How well do first-principles methods describe β-BaB2O4?

### Poisson's ratio
| source | value | notes |
|---|---|---|
| r2SCAN | 0.4 | calculated |
| experiment | 0.41 | β |

### Lattice constant a
| source | value | notes |
|---|---|---|
| r2SCAN | 12.57 Å | calculated |
| experiment | 12.547 Å | β, X-ray diffraction |

### Volume
| source | value | notes |
|---|---|---|
| HSE06 | 14.01 Å³/atom | calculated |
| PET-OMat-S (machine-learned potential) | 14.41 Å³/atom | calculated |
| PBEsol | 13.56 Å³/atom | calculated |
| r2SCAN | 13.79 Å³/atom | calculated |
| r²SCAN+rVV10 | 13.5 Å³/atom | calculated |
| experiment | 13.84 Å³/atom | 123 K, diffraction |

### Bulk modulus
| source | value | notes |
|---|---|---|
| r2SCAN | 56 GPa | calculated |
| experiment | 60.6 GPa | β |

### C12
| source | value | notes |
|---|---|---|
| r2SCAN | 68.9 GPa | calculated |
| experiment | 60.3 GPa | β, single crystal, 298 K |

### Lattice constant c
| source | value | notes |
|---|---|---|
| r2SCAN | 12.71 Å | calculated |
| experiment | 12.717 Å | β, single crystal |
| experiment | 12.712 Å | β |
| experiment | 12.729 Å | 173 K, diffraction |
| experiment | 12.726 Å | β, single crystal |

### Young's modulus
| source | value | notes |
|---|---|---|
| r2SCAN | 33 GPa | calculated |
| experiment | 30 GPa | β |

### Static dielectric constant
| source | value | notes |
|---|---|---|
| HSE06 | 8.2 | calculated |
| r2SCAN | 7.58 | calculated |
| PBEsol | 8.191 | calculated |
| experiment | 6.7 | single crystal, in the basal plane, low frequency |
| experiment | 8.1 | β, along c, constant stress |

### C33
| source | value | notes |
|---|---|---|
| r2SCAN | 55.7 GPa | calculated |
| experiment | 53.3 GPa | β, single crystal, 298 K |

### C11
| source | value | notes |
|---|---|---|
| r2SCAN | 132 GPa | calculated |
| experiment | 123.8 GPa | β, single crystal, 298 K |